First-principles data

| crystal | space group | system | theory | V/N [Å^3/atom] | experimental value |
|---|---|---|---|---|---|
| α-B | R-3m | +0.8% biaxial strain in the (11-20) plane | GGA-PBEsol | 7 | unstrained B (R-3m): volume = 7.32 Å³/atom (diffraction) |
| PdSr2H4 | I4/mmm | - | rSCAN | 15 | - |
| CdSnSSe | P2/m | (001) biaxial strain, ε = -1.6% | GGA-PBEsol | 23 | - |
| Mn2La3N3P2 | I4/mmm | - | MACE-MPA-0 (machine-learned potential) | 15 | - |
| Zr3Se2Te4 | P-3m1 | (0001) biaxial strain, ε = -1.5% | rVV10 | 29 | - |
| InRhCe | P-62m | (0001) biaxial strain, ε = +1.5% | PET-OMat-S (machine-learned potential) | 22 | - |
| CuAg6 | R-3 | - | PET-MAD-S 1.6 (machine-learned potential) | 17 | - |
| Y2NOCl | P3m1 | - | r²SCAN | 18 | - |
| GaZr2B | R-3m | (11-20) biaxial strain, ε = -0.5% | r2SCAN+SOC | 18 | - |
| Li2SrO2 | P-3m1 | - | r²SCAN | 12 | - |
| Co3Cr2 | I4/mmm | - | GGA-PBEsol | 10 | - |
| GaInAsSb | P4/mmm | - | optB88-vdW | 25 | - |